Simulation summary

CdZn3O4 [R3m], -1.6% biaxial strain in the (11-20) plane by TASK -> computed direct gap Eg,dir 1.290 eV; vs measured: CdZn3O4 (alloy, P63mc): band gap = 2.46 eV (film, near-band-edge luminescence)
Cu2GeSeTe2 [Cmc21] by optB88-vdW -> D(E) averaged from about 0.4 eV below to about 0.4 eV above EF 0.302 states/eV per atom
trigonal ordered Hf1.5Ti0.5CGe [P3m1] by HSE03 -> computed VBM–CBM gap 0.00 eV
orthorhombic HfV2C2 [Immm] by HSE06 -> D(E) averaged from about 0.4 eV below to about 0.4 eV above EF 0.270 states/eV per atom
tetragonal Lu3O4Br [P4/mmm] by MACE-MPA-0 (machine-learned potential) (remark: without LO-TO splitting) -> highest-frequency Γ mode without LO–TO splitting 536 cm-1
cubic Ba2SnPbO6 [Fm-3m] by SevenNet-l3i5 (machine-learned potential) -> average volume per atom 15.6 Å³/atom
K2NiF4-type Ca2SiO4 [I4/mmm], (100)-plane biaxial strain: -1% by PBE0 (remark: without LO-TO splitting) -> highest-frequency Γ mode without LO–TO splitting 779 cm-1
tetragonal Lu10CuAu [I4/mmm] by r2SCAN -> mass density 10.48 g/cm^3, average nearest-neighbour interatomic distance 3.191 Å, lattice parameter a 4.826 Å, length of lattice vector c 27.36 Å, mean first-shell distance at the Lu site 3.410 Å
tetragonal Mn2FeAl3 [P4/mmm] by r2SCAN (remark: doubtful: it relaxed to a cell whose proportions differ from the given one's by over 8%) -> S-wave velocity of the polycrystalline material 3.506 km s⁻¹, elastic-constant Debye temperature TD 488.0 K
monoclinic ordered GeS1.5Te0.5 [Pm] by r²SCAN+D3(BJ) -> D(E) averaged from about 0.2 eV below to about 0.2 eV above EF 0.237 states/eV per atom
trigonal ordered Si0.5Sn0.5 [P3m1], +2.4% biaxial strain in (10-10), no Poisson relaxation by GFN1-xTB (tight binding) -> ΔE vs. the undeformed cell 11.26 meV per atom, average in-plane stress (σxx + σyy)/2 (tensile > 0) 2.696 GPa
tetragonal Ba2CrSbSO5 [I4mm] by HSE06 -> hole eff. mass (directional harmonic avg.) 0.555 m0, largest atomic spin magnetic moment 2.679 μ_B